According to r2SCAN, GaAs, doped with 10^17.8 cm⁻³ Zn, grown at 850 °C with anion share 1 (remark: in holes, at the solubility limit) has a log10 of the doping limit per cm³ of 20.28.
According to B3LYP-D3(BJ) saddle energies with OrbMol vibrations in transition-state theory, 1,1,1-trifluoro-N-methylsilanamine at 200 °C has a log10 of the selectivity for oxide of 2.26.
At the band alignment in G0W0 (on r2SCAN's bands) level, the (0001) surface of PbS2O6F2 in P-3 shows an ionisation energy by G0W0 of 10.10 eV and an electron affinity by G0W0 at the most stable face of 2.79 eV.
According to PBE-D3(BJ), chabazite-type SiO2 at 1.5 bar and 385 K has an energy above the quartz form of 14.2 kJ/mol per T.
At the PBE level, type-B CoSi2 on silicon doped at 2 × 10²⁰ cm⁻³ with boron occupying 1/3 of the sites in plane 1 shows a work of separation of 2.65 J/m².
At the r2SCAN+U level, hashemite (barium chromate) shows a volume of 15 Å³/atom. As measured, it has a volume of 15.38 Å³/atom (diffraction).
According to r2SCAN, Na3SiHS3 in R3m has a volume of 22 Å³/atom.
At the r2SCAN level, SmMgAu2 in Fm-3m shows an energy of formation of -0.8 eV/atom.
At the DD-r2SCANH with spin-orbit coupling level, LiInO2 in R-3m shows an excess of the least direct gap over the band gap by DD-r2SCANH of 0.12 eV.
According to r2SCAN+rVV10, TlYSe2 in R-3m has a density of 6.54 g/cm³, an energy above competing phases of -58 meV/atom and a cohesive energy of 4.63 eV/atom. Experimentally, TlYSe2 (monoclinic) has a density of 6.34 g/cm³ (X-ray).
According to HSE06, PaON in P4/nmm has a calculated band gap of 2.9 eV.
According to PBE, a (1 0 1)-oriented surface of CrIr in Pmma (treated as non-magnetic) has a surface energy of 2.8 J/m2.